| Compound | Symmetry | System | expt. | Method | Remark | Result |
|---|---|---|---|---|---|---|
| PtAg₃ | Pm3̄m, #221 | +1% biaxial strain in the (111) plane | - | HSE | - | min. optical phonon freq. at Γ (imag. as negative) 106.7 cm^-1 |
| InSnSb₂ | R3̄m, #166 | - | - | PBEsol+SOC | - | ⟨vF⟩ 9.395 10⁵ m/s |
| V₂Mo₃ | Fmmm, #69 | - | - | MACE-MPA-0 (machine-learned potential) | - | atomic volume 14.8 Å^3/atom |
| TaMo₇ | P4/mmm, #123 | - | - | EAM (force field) | without LO-TO splitting | top zone-centre optical mode 278 cm^-1 |
| Ni₂PdSi₂ | P4/mbm, #127 | - | - | GGA-PBEsol | - | min. optical phonon freq. at Γ (imag. as negative) 45.74 cm^-1; phonon contribution to the basal-plane electrical resistivity at room temperature 18.38 μΩ cm; 300 K lattice-scattering resistivity along c 22.80 μΩ cm; EPC constant λ 0.141; conduction-electron mean free path at room temperature 17.09 nm |
| CdBiS₂I | C2/m, #12 | - | - | LDA | - | min. optical phonon freq. at Γ (imag. as negative) 32.57 cm^-1 |
| IrRh₂Pt | I4/mmm, #139 | - | - | GGA-PBEsol | - | atomic volume 14.0 Å^3/atom |
| Mg₃BeC₈ | Immm, #71 | - | - | r2SCAN+rVV10 | doubtful | orientationally averaged effective hole mass (harmonic average) 1.382 m₀ |
| Cs₂NaLi₃F₆ | C2, #5 | - | - | GGA-PBEsol | - | me* 0.52 m₀ |
| AlIn₃GeO₈ | Cm, #8 | on the lattice of AlGa3GeO8 | - | DD-r2SCANH | - | calculated minimum direct energy gap 5.048 eV |
| mohite (Cu₂SnS₃) | - | - | volume 20.11 Å³/atom (diffraction) | HSE | - | atomic volume 20.3 Å^3/atom |
| LaAl | Pm-3m | - | - | rSCAN | - | DOS within ~0.2 eV of EF 0.309 states/eV per atom; ⟨vF⟩ 5.259 10⁵ m/s |
| MgCa₂F₆ | P3̄1m, #162 | - | - | r²SCAN | - | εs 6.6 |
| MgCd2Se3 | Cmc21 | +1% biaxial strain in the (001) plane | - | HSE | - | lattice constant a 13.04 angstrom; b-axis lattice constant 7.527 angstrom; c 6.948 angstrom; theoretical density 4.735 g cm⁻³; mean NN distance 2.615 angstrom; minimum distance from Cd to its nearest neighbors 2.669 angstrom |
| Li₄CuNBrCl | Imm2, #44 | - | - | DD-PBE0 | - | calculated energy gap 3.24 eV |
| SrMg₂P₂ | P3̄m1, #164 | - | - | LDA | - | atomic volume 22.1 Å^3/atom |